Computed values

Calculations on Ba3Cr2MnRu3H18 [Cc, monoclinic] with r2SCAN meta-GGA yield a lead of the best altermagnetic order over the best other of -13.2 meV per magnetic atom. Calculations on 413 MAX phase AlTi4N3 with r2SCAN meta-GGA yield a bulk modulus of 213 GPa. In the lab, it shows a bulk modulus of 216 GPa (powder, synchrotron X-ray diffraction in a diamond anvil cell to 55 GPa). With r2SCAN+rVV10, we obtain for CuSc2O3(TeO3) [P-1, triclinic] a density of 4.79 g/cm³, an energy above competing phases of 110 meV/atom and a cohesive energy of 5.59 eV/atom. Calculations on LiSi3BO8 [P1] with G₀W₀@r2SCAN, before the exciton yield a theoretical band gap by G0W0, before the exciton of 9.58 eV.